First-principles data

Formula & Space group & Case & Method & Remark & Result & measured \\
\hline
Cu$_{2}$SrP & I-4m2, tetragonal & - & PBEsol & - & Debye temperature derived from elastic moduli 304.0 K & - \\
Co$_{4}$Ir$_{3}$Ni & C222, orthorhombic & - & r²SCAN & - & net spin moment 1.2 Bohr magnetons per atom & - \\
CaSnPbTe3 & Imm2 & - & WC & - & calculated E$_{g}$ 0.8 eV & - \\
Pt$_{3}$K$_{2}$Te$_{4}$ & Fmmm, orthorhombic & - & HSE06 & - & calculated E$_{g}$ 1.3 eV & - \\
CrVZr$_{2}$Ge$_{2}$ & Immm, orthorhombic & - & SevenNet-0 (machine-learned potential) & doubtful: the cell and its end members may not have kept one structure & mixing enthalpy with respect to I4/mmm ZrVGe and I4/mmm ZrCrGe -12.93 meV/atom & - \\
CdRbAs & P4/nmm, tetragonal & - & SevenNet-0 (machine-learned potential) & - & formation energy per atom -0.4 eV atom⁻¹ & - \\
Si3GeSn2 & I-4m2 & +1% biaxial strain in the (001) plane & HSE06 & - & calculated E$_{g}$ 0.8 eV & - \\
strontium aluminum niobate (Sr$_{2}$AlNbO$_{6}$) & Fm-3m, cubic & - & PBEsol & - & cell volume per atom 12 Å^3/atom & - \\
BiRhHf & F-43m, cubic & - & PET-OMAD-S (machine-learned potential) & - & polycrystalline longitudinal elastic wave velocity v$_{l}$ 4.007 km/s; speed of sound (shear waves, polycrystal) 2.048 km/s; Debye temperature derived from elastic moduli 246.9 K & - \\
SrS & R3m & - & r²SCAN & - & cell volume per atom 28 Å^3/atom & SrS (Fm-3m): volume 27.27 Å³/atom (diffraction) \\
AlZnRhIr & F-43m, cubic & - & PET-MAD-S 1.6 (machine-learned potential) & - & lowest optical phonon frequency at Γ (imaginary shown as negative) 169.1 1/cm & - \\
Pt$_{2}$Nb$_{3}$V$_{3}$ & Pmm2, orthorhombic & - & MACE-MPA-0 (machine-learned potential) & without LO-TO splitting & maximum zone-center phonon frequency (no LO-TO splitting) 269 1/cm & - \\
Au4CuSi & P4/mmm & - & HSE06 & - & density of states N(E) averaged over approximately E$_{F}$ ± 0.2 eV 0.275 states/eV per atom & - \\
ZrAg$_{3}$KSe$_{4}$ & P-43m, cubic & - & r2SCAN+D3(BJ)-ATM & - & cell volume per atom 30 Å^3/atom & - \\
CoMoTa$_{2}$ & P4/mmm, tetragonal & - & BEEF-vdW & - & density of states N(E) averaged over approximately E$_{F}$ ± 0.2 eV 0.815 states/eV per atom; average band velocity magnitude at E$_{F}$ 3.237 10⁵ m/s & - \\
Pb$_{4}$BeS$_{5}$ & R-3m, rhombohedral & - & MACE-MPA-0 (machine-learned potential) & - & cell volume per atom 24 Å^3/atom & - \\
YScAu2Ge2 & P3m1 & - & rev-vdW-DF2 & doubtful: the average over energy may be far from the value at the Fermi level itself, and can even change the other way & density of states N(E) averaged over approximately E$_{F}$ ± 0.2 eV 0.292 states/eV per atom & - \\
In$_{2}$ScYN$_{4}$ & P4/mmm, tetragonal & - & PBEsol & - & cell volume per atom 13 Å^3/atom & - \\
Co2Al2Ge & P-3m1 & - & SevenNet-0 (machine-learned potential) & - & B$_{0}$ 130 GPa & - \\
Co$_{4}$IrNi$_{3}$ & C222, orthorhombic & - & PBEsol & doubtful: it relaxed to a cell whose proportions differ from the given one's by over 8% & B$_{0}$ 243 GPa & - \\
GaRhRuHf & F-43m, cubic & +3% biaxial strain parallel to (001) & rev-vdW-DF2 & - & cell volume per atom 16 Å^3/atom & - \\
In2Si & I4/mcm & on the lattice of In2Al & PBEsol & - & ρλ along the c-axis 6.843 10⁻¹⁶ Ω m² & - \\
MoTi$_{2}$Te$_{6}$ & C2/m, monoclinic & - & r2SCAN+rVV10 & - & density of states N(E) averaged over approximately E$_{F}$ ± 0.4 eV 0.593 states/eV per atom; highest phonon frequency at q = 0 for the cell used in the calculation 280.1 1/cm & - \\
W$_{4}$TiTa$_{3}$ & P4/mmm, tetragonal & - & optB88-vdW & doubtful: it includes the strain energy of another functional's geometry & formation energy per atom -0.1 eV atom⁻¹ & - \\